Computed values

## LaAlSi2 (P-3m1)
r2SCAN+rVV10 results
volume: 21.6 Å³/atom
lab value: volume 21.80 Å³/atom (diffraction)

## orthorhombic NaCuTiS3 (Cmcm)
r2SCAN+rVV10 results
volume: 17.7 Å³/atom

## tetragonal Y2Au2Pb (P42/mnm)
r²SCAN results
volume: 23.9 Å³/atom

## monoclinic KTaMoO6 (Pm)
r²SCAN results
volume: 13.4 Å³/atom